DFT-PBEsol run on trigonal LaSc3O6 [No. 156] finished: calculated VBM–CBM gap = 3.25 eV
HSE06@PBE run on CdZnSe2 [P3m1] finished: calculated VBM–CBM gap = 1.45 eV [measured: CdZnSe2 (alloy, F-43m): band gap = 2.1 eV (experimental value quoted from Adachi's 2009 compilation)]
HSE06@PBE run on As2Sb2SeTe5 [Pm], +1% biaxial strain in the (001) plane (remark: doubtful: the step to a band edge, which was taken from another method's bands, may not hold here) finished: calculated VBM–CBM gap = 0.27 eV
r2SCAN+D4 run on Li6S2HI [C2], +3% biaxial strain in the (001) plane, other dimensions held finished: calculated VBM–CBM gap = 3.65 eV
GW (G₀W₀@PBE) run on trigonal W2Se3Te [No. 156], under biaxial strain of -0.5% in the (0001) plane finished: calculated VBM–CBM gap = 1.23 eV
r2SCAN0 run on trigonal TiSiC2 [No. 156] finished: calculated VBM–CBM gap = 2.76 eV
HSE06@PBE run on monoclinic Si2GeO6 [No. 5], under biaxial strain of +1.5% in the (001) plane finished: calculated VBM–CBM gap = 6.43 eV
DFT-PBE run on TaNbC2 [P-6m2], +1.2% biaxial strain in the (10-10) plane finished: calculated VBM–CBM gap = 0.00 eV
DFT-r2SCAN run on Ga2SeS, sheet, +1% biaxial strain in its plane finished: calculated VBM–CBM gap = 2.66 eV
WC run on orthorhombic VTaO4 [No. 36], pressurized to 10 GPa (remark: doubtful: the gap is so narrow that the bands may be crossed or inverted) finished: calculated VBM–CBM gap = 0.13 eV
DFT (LDA) run on monoclinic Sn2Cu5Te7 [No. 5], under uniaxial strain of -2% in the [001] direction finished: calculated VBM–CBM gap = 0.00 eV
DFT-PBEsol run on γ-Ge3N4 [Fd-3m], at 6 GPa finished: calculated VBM–CBM gap = 2.22 eV
WC run on tetragonal WFePtNi [No. 99] finished: calculated VBM–CBM gap = 0.00 eV
GW (G₀W₀@PBE) run on sulvanite copper niobium sulfide, under uniaxial strain of +2% in the [001] direction finished: calculated VBM–CBM gap = 2.55 eV
HSE03 run on InCu7O4 [C2/m] finished: calculated VBM–CBM gap = 0.91 eV
DFT-HSE06 run on tetragonal tin dioxide [No. 137] finished: calculated VBM–CBM gap = 2.38 eV [measured: SnO2 (rutile, P42/mnm): band gap = 3.8 eV (powder, UV-vis-NIR diffuse reflectance)]